Calculated properties

Task: estimate the DFT (PBE) result for hexagonal close-packed Cd ((0001) biaxial strain, ε = +2%).
Answer: mean atomic volume 23 Å³/atom
In experiments on unstrained Cd (P63/mmc), the volume is 21.59 Å³/atom (diffraction).

Task: estimate the DFT (PBE) result for ZrCu2Hg (Fm-3m).
Answer: mean atomic volume 16 Å³/atom

Q: What does PET-OMat-S (machine-learned potential) give for TaWMo (Fmm2) (+0.8% biaxial strain in the (001) plane)?
A: The mean atomic volume is 17 Å³/atom.

Q: What does PET-MAD-S 1.6 (machine-learned potential) give for W3CrO12 (Cm) (at 5 GPa)?
A: The mean atomic volume is 13 Å³/atom.

Q: What does PET-OMat-S+D3(BJ) (machine-learned potential) give for TaNb3P4 (C2) (-1.5% uniaxial strain along [100])?
A: The mean atomic volume is 15 Å³/atom.

Task: estimate the PBE+U result for rock-salt CdO.
Answer: mean atomic volume 13 Å³/atom
Measurements on it find a volume of 12.94 Å³/atom (diffraction).

Q: What does MACE-MPA-0 (machine-learned potential) give for La2CdSnO6 (No. 123)?
A: The mean atomic volume is 14 Å³/atom.

Task: estimate the GFN1-xTB (tight binding) result for In2Ga3AlN6 (Cm).
Answer: mean atomic volume 14 Å³/atom

Task: estimate the PBE+D3(BJ) result for AlB5N6 (No. 189) (at p = 1.5 GPa).
Answer: mean atomic volume 9 Å³/atom

Task: estimate the rev-vdW-DF2 result for WReTe4 (No. 187) (at p = 6 GPa).
Answer: mean atomic volume 23 Å³/atom

Q: What does revPBE give for CsCl-type MgY?
A: The mean atomic volume is 28 Å³/atom.
When it is measured, the volume is 27.65 Å³/atom (diffraction).

Q: What does DFT (PBE) give for ZnCdSSe (No. 6)?
A: The mean atomic volume is 25 Å³/atom.